{"formula": "BeTe2Zn (010) surface", "sg": "Pmc21, #26", "case": "7.1 Å thick film", "xc": "HSE03", "ionization potential [eV]": 5.57}
{"formula": "CuRu3Y2", "sg": "R-3m, #166", "case": "V_Ru[0], 24-atom cell, chemical potentials of the pure elements", "xc": "PET-OMat-S (machine-learned potential)", "defect formation enthalpy ΔH_f [eV]": 1.60}
{"formula": "BaBiIn3 (100) surface", "sg": "I4mm, #107", "case": "9.8 Å thick film", "xc": "DFT-PBEsol", "remark": "doubtful: the cells may differ in a second way, such as a distortion that only some of them made, so their differences needn't come from the stated change", "workfunction [eV]": 3.71}
{"formula": "B2CPt2Th (100) surface", "sg": "I4/mmm, #139", "case": "5.7 Å thick film", "xc": "DFT-HSE06", "calculated bandgap energy [eV]": 0.00, "measured": "bulk B2CPt2Th (I4/mmm): band gap 0 eV (a metal, no gap)"}
{"formula": "CuTi6Zn", "sg": "P4/mmm, #123", "case": "V_Ti[0] (next to 8 Ti and 4 Zn), calculated in a cell of 32 atoms", "xc": "BEEF-vdW", "mean density of states in a window of roughly ±0.4 eV centred on E_F [states/eV per atom]": 1.460}
{"formula": "KLi2SbSe4", "sg": "I-42m, #121", "xc": "mBEEF", "hole effective mass (harmonic mean over directions) [mₑ]": 3.270}
{"formula": "GePt9Ti2", "sg": "P4/mmm, #123", "case": "O_i[0], calculated in a cell of 24 atoms", "xc": "DFT-r2SCAN", "greatest distance moved by any host atom [Å]": 0.500}
{"formula": "lutetium pyrosilicate (010) surface", "sg": "P21/c, #14", "case": "10.6 Å thick film", "xc": "DFT-HSE06", "γ_surf [J m⁻²]": 1.08}
{"formula": "Ba3Fe2NbO9", "sg": "P-3m1, #164", "case": "V_Ba[0] (site 1 of 2), 30-atom cell, chemical potentials of the pure elements", "xc": "DFT-r2SCAN", "defect formation enthalpy ΔH_f [eV]": 8.53}
{"formula": "FrO2Y", "sg": "P63/mmc, #194", "case": "O_i[0], 32-atom cell, chemical potentials of the pure elements", "xc": "SCAN+rVV10", "remark": "doubtful: it includes the strain energy of another functional's geometry", "defect formation enthalpy ΔH_f [eV]": 1.83}
{"formula": "AsNaSr (110) surface", "sg": "F-43m, #216", "case": "12.6 Å thick film", "xc": "HISS+SOC", "calculated bandgap energy [eV]": 1.53}
{"formula": "Co3PdTi4 (11-20) surface", "sg": "R-3m, #166", "case": "8.5 Å thick film", "xc": "DFT-r2SCAN", "remark": "doubtful", "γ_surf [J m⁻²]": 1.98}
{"formula": "SeTa2Te2", "sg": "C2/m, #12", "case": "atomically thin sheet, 2-layer", "xc": "rVV10", "cleaving energy [J m⁻²]": 0.49}
{"formula": "Mo15Sb11Si", "sg": "Cm, #8", "xc": "DFT-PBEsol", "mean density of states in a window of roughly ±0.4 eV centred on E_F [states/eV per atom]": 0.604}
{"formula": "AlMgZn", "sg": "P31m, #157", "case": "Al_Zn[0] (next to 3 Al and 6 Mg), 27-atom cell, chemical potentials of the pure elements", "xc": "optB88-vdW", "remark": "doubtful: it includes the strain energy of another functional's geometry", "defect formation enthalpy ΔH_f [eV]": 0.43}
{"formula": "Ag2ZnSnS2Te2", "sg": "Fmm2", "xc": "DFT-HSE06", "calculated HOMO-LUMO energy gap ΔE_HL [eV]": 0.195}